Computed values

layered hexagonal AlN (P63/mmc), (10-10) surface, 11.5 Å film by PBE => avg. NN distance rNN 1.897 Å, z_max − z_min of the slab's atomic positions 9.618 Å, min. internuclear distance 1.871 Å
Ti3CN2 (P-3m1, No. 164), substitutional Se impurity at the N site, 1 in 8 by PBE => substitution energy 4.4 eV
KPd2O3 (R-3m) by PBEsol => computed width of the largest electronic gap close to EF 0.380 eV, computed occupied-unoccupied gap 0.380 eV
trigonal Se (P3_221, No. 154), neutral vacancy, 27-atom cell by PBEsol => average outward displacement of the defect's nearest neighbors -0.149 Å, largest atomic shift in the host crystal 0.212 Å
ordered PbHf0.5Ti0.5O3 (Pmm2, No. 25), substitutional Cl impurity at the O site (next to 1 Hf and 1 Ti), 16.7% Cl by BLYP (remark: doubtful) => total spin moment ms of the cell 0.944 μB, maximum local spin moment 0.642 μB
Mg2PBr (11-20) (R3m, No. 160), 4.2 Å film by PBE => electron affinity 3.5 eV
Ga4PN3 (P3m1, No. 156) by r²SCAN => density of states N(E) averaged over approximately EF ± 0.4 eV 0.049 states/eV per atom
BiSbS3 (Cm, No. 8), atomically thin sheet, 2 layers by r²SCAN (remark: doubtful) => electron affinity 5.2 eV
δ′-LiAl3 (111), 4.6 Å film by PBE => work function 3.8 eV
HfO2 (001) (Pbca, No. 61), 15.1 Å film by HSE06@PBE => computed Eg^dir 5.117 eV; vs measured: bulk HfO2 (monoclinic, P21/c): smallest direct gap 5.61 eV (powder, 300 K, diffuse reflectance)
CdZnO2 (Pmn21), (100) surface, 6.8 Å film by PBEsol => avg. NN distance rNN 1.963 Å, z_max − z_min of the slab's atomic positions 5.353 Å, min. internuclear distance 1.876 Å
MgCd2Te3 (11-20) (P3m1, No. 156), 7.0 Å film by PBE => E_surf 0.3 J m-2
Be3Mn (Pm-3m), (111) surface, 11.2 Å film by r²SCAN (remark: doubtful) => work function 4.9 eV
ordered GaSe0.5S0.5 (R3m, No. 160) by PBE+D3(BJ) => lattice parameter a 3.696 Å, lattice parameter c 23.49 Å
ordered Si0.5Sn0.125Ge0.375 (Pm, No. 6) by PBE => energy of mixing ΔE_mix (reference states: SiGe and SiSn, both in space group Pm) 11.88 meV per atom
Ti2Cl3Br3, Sn substituting for Ti in a sheet, 1 in 8 by PBE => total spin moment ms of the cell 6 μB, maximum local spin moment 0.788 μB
ordered Ga0.5In0.5Sb (Cm, No. 8) by rev-vdW-DF2 => density of states N(E) averaged over approximately EF ± 0.4 eV 0.423 states/eV per atom
Sc3Hf2ZrFeTe2 (Amm2, No. 38) by PBEsol (remark: doubtful) => magnetic moment 0.0 μB per atom
chalcopyrite CuInTe2 by PBEsol => second-order elastic constant C44 28.22 GPa, ν_VRH 0.320, longitudinal sound velocity vl (polycrystalline) 3.583 km s⁻¹, shear sound speed (polycrystalline) 1.844 km s⁻¹, Debye temperature derived from elastic moduli 198.8 K; vs measured: Poisson's ratio 0.313, longitudinal speed of sound 3.52 km/s (at room temperature, by ultrasonic pulse-echo, on a polycrystal), transverse speed of sound 1.853 km/s (polycrystal, 295 K, ultrasonic pulse-echo), Debye temperature 195 K (chalcopyrite, calorimetric, 0 K value, low-temperature specific heat)
β-Si3N4 (P63/m), (0001) surface, 4.4 Å film by PBEsol => ionization energy 5.9 eV
ordered Hf0.5Zr0.25Ti0.25O2 (Pm, No. 6), neutral O vacancy (next to 2 Hf and 1 Zr), 24-atom cell by PBEsol => average outward displacement of the defect's nearest neighbors 0.002 Å, largest atomic shift in the host crystal 0.090 Å
ordered Si0.5Ge0.5 (11-20) (P3m1, No. 156), 6.0 Å film, hydrogen-capped by PBE => computed Eg^dir 1.477 eV
ordered In0.4Al0.4Ga0.2As (C2, No. 5) by TPSS (remark: doubtful: it includes the strain energy of another functional's geometry) => enthalpy of formation -0.3 eV atom⁻¹
ferroelectric LiTaO3 (R3c), (11-20) surface, 7.7 Å film by PBEsol => ionization energy 7.0 eV